CsErZnTe3 (Cmcm): theory against experiment

Band gap. Calculations give 1.64 eV with r2SCAN+U, with Er³⁺ and U = 5 eV, on the r2SCAN+rVV10 structure. Measurements give 2.12 eV (orthorhombic, approximate).

Density. Calculations give 5.91 g/cm³ with r2SCAN+rVV10, 5.94 g/cm³ with HSEsol, 6.22 g/cm³ with HSE06+D3, 5.7 g/cm³ with r2SCAN and 5.64 g/cm³ with HSE06. Experiment gives 5.916 g/cm³ (orthorhombic, 153 K, calculated from X-ray cell).

Volume. Calculations give 36.33 Å³/atom with r2SCANh, 32.8 Å³/atom with LDA, 35.68 Å³/atom with r2SCAN+D4, 35.74 Å³/atom with MS2, 36.66 Å³/atom with PBE0, 35.04 Å³/atom with r2SCAN+rVV10, 35.08 Å³/atom with rev-vdW-DF2, 36.74 Å³/atom with HSE06, 34.52 Å³/atom with PBEsol, 34.89 Å³/atom with HSEsol, 34.47 Å³/atom with vdW-DF-cx, 36.36 Å³/atom with r2SCAN, 37.2 Å³/atom with PBE and 39.22 Å³/atom with B3LYP. Experiment gives 35.01 Å³/atom (153 K, diffraction).